Computed values

| Formula | Symmetry | Case | Method | Remark | Result | expt. |
|---|---|---|---|---|---|---|
| monoclinic ordered Cs$_{0.5}$Rb$_{0.5}$InI$_{3}$ | No. 8 | - | AM05 | doubtful: it includes the strain energy of another functional's geometry | E$_{f}$ -1.01 eV atom⁻¹ | - |
| InSb | - | -1.2% strain applied along the [001] axis | DFT (PBEsol) | without LO-TO splitting | ω$_{max}$(Γ) 174 cm⁻¹ | unstrained InSb (zincblende, F-43m): highest zone-centre phonon = 179.6 cm⁻¹ (300 K, polarized micro-Raman) |
| trigonal Mo$_{2}$WTaS$_{8}$ | No. 156 | +1.5% (0001) biaxial strain, out-of-plane dimension fixed | MVS | - | D(E) averaged from about 0.4 eV below to about 0.4 eV above E$_{F}$ 0.176 states/eV per atom | - |
| wurtzite GaAs | P63mc | - | N12 | - | volume per atom 22.5 Å3/atom | GaAs (F-43m): volume = 22.59 Å³/atom (diffraction) |